SnCSi6 (R3m, #160), +0.5% (0001) biaxial strain; PET-OMat-S (machine-learned potential); atomic volume 19.2 Å^3/atom
NaBiS2 (sodium bismuth sulfide) (R-3m, #166), P = 4.5 GPa; PBE+D3; atomic volume 22.0 Å^3/atom
orthorhombic lanthanum dititanate (Cmc2_1, #36); DFT (PBEsol); atomic volume 12.4 Å^3/atom; vs measured: La2Ti2O7 (P21): volume = 12.65 Å³/atom (diffraction)
GeGa2Te4 (I-4m2, #119), P = 4 GPa; DFT-LDA; atomic volume 24.3 Å^3/atom
Ruddlesden-Popper Ba2SnO4 (I4/mmm); RPBE; atomic volume 17.7 Å^3/atom; vs measured: volume = 16.17 Å³/atom (diffraction)
pyrite-type TiO2 (Pa-3); PET-OMat-S (machine-learned potential); atomic volume 9.8 Å^3/atom; vs measured: TiO2 (P42/mnm): volume = 10.41 Å³/atom (diffraction)
Ru6GeSn (R-3m); PET-OMat-S (machine-learned potential); atomic volume 15.0 Å^3/atom
ordered SnSe0.5Te0.5 (Amm2, #38), +3% (001) biaxial strain; PBE+rVV10L; atomic volume 30.8 Å^3/atom
Sr2InTaO6 (C2/m); DFT (PBEsol); atomic volume 13.4 Å^3/atom; vs measured: volume = 13.61 Å³/atom (diffraction)
ordered Hf0.5Zr0.5O2 (P-4m2, #115), +0.5% (001) biaxial strain; WC; atomic volume 11.1 Å^3/atom
HfTi2N3 (P-3m1), -1% uniaxial strain along [0001]; PET-OMat-S (machine-learned potential); atomic volume 10.3 Å^3/atom
2H-niobium disulphide (P6_3/mmc, #194), P = 8 GPa; GFN1-xTB (tight binding); atomic volume 14.6 Å^3/atom
AlB5Sb6 (P-62m); PBE+D3(BJ); atomic volume 22.9 Å^3/atom
ordered ZnSe0.5Te0.25S0.25 (Fmm2, #42); r2SCAN meta-GGA; atomic volume 23.2 Å^3/atom
InPb2ReO6 (Fm-3m, #225); SevenNet-l3i5 (machine-learned potential); atomic volume 14.0 Å^3/atom
ordered Ba0.5Sr0.5Zr0.5Ti0.5O3 (Pmmm, #47), -0.8% strain applied along the [010] axis; CHGNet 0.3.0 (machine-learned potential); atomic volume 13.8 Å^3/atom
NbTlAlAs2 (P-4m2); PET-OMat-S (machine-learned potential); atomic volume 25.6 Å^3/atom
FeB-type titanium monosilicide (Pnma, #62), +2.25% (001) biaxial strain; DFT (PBE); atomic volume 15.5 Å^3/atom
TiWCN (R3m, #160); DFT (PBEsol); atomic volume 9.9 Å^3/atom
Ti3Co3GeSi2 (P-6, #174); SevenNet-l3i5 (machine-learned potential); atomic volume 13.2 Å^3/atom
TiOHCl (Pmm2, #25); DFT-LDA (remark: doubtful); atomic volume 11.1 Å^3/atom
HfTiO4 (C2/m), +1.5% biaxial strain in the (001) plane; SevenNet-l3i5 (machine-learned potential); atomic volume 13.7 Å^3/atom
SrGa2 (P6/mmm); MACE-MPA-0 (machine-learned potential); atomic volume 26.1 Å^3/atom
CuAl (P-6m2, #187), -2.25% strain applied along the [0001] axis; r2SCAN meta-GGA; atomic volume 13.1 Å^3/atom; vs measured: unstrained CuAl (C2/m): volume = 14.03 Å³/atom (diffraction)
TiPtSiGe (Pmc2_1, #26), +1.5% (001) biaxial strain; DFT (PBE); atomic volume 16.5 Å^3/atom
ε-iron, -3% strain applied along the [11-20] axis; PET-OMAD-S (machine-learned potential); atomic volume 9.7 Å^3/atom; vs measured: unstrained Fe (Im-3m): volume = 11.78 Å³/atom (298 K, diffraction)
ordered W0.5Mo0.5Ge0.5Si1.5 (Pm, #6), -1% (001) biaxial strain; DFT (PBEsol); atomic volume 13.5 Å^3/atom
rock-salt YSe (Fm-3m), -1.2% biaxial strain in the (001) plane; r²SCAN+SOC; atomic volume 23.4 Å^3/atom; vs measured: unstrained YSe (Fm-3m): volume = 23.76 Å³/atom (diffraction)
alpha-Sr3P2O8 (R-3m, #166), +2% strain applied along the [11-20] axis; WC; atomic volume 12.6 Å^3/atom; vs measured: unstrained Sr3P2O8 (R-3m): volume = 12.69 Å³/atom (diffraction)
ZrW3Si4 (Pmm2, #25), -0.5% strain applied along the [010] axis; PET-OMAD-S (machine-learned potential); atomic volume 15.5 Å^3/atom
TaNb2N3 (Pmn2_1, #31), -0.8% (001) biaxial strain; r2SCAN meta-GGA; atomic volume 10.7 Å^3/atom
rock-salt PbSe (Fm-3m); GFN1-xTB (tight binding); atomic volume 26.0 Å^3/atom; vs measured: volume = 28.45 Å³/atom (120 K, diffraction)